In the lab, Sb2Se2Te (R3m) shows a volume of 28.79 Å³/atom (diffraction). Within PBE+D3(BJ), Sb2Se2Te (C2/m) is found to have a V/N of 27.9 A^3/atom.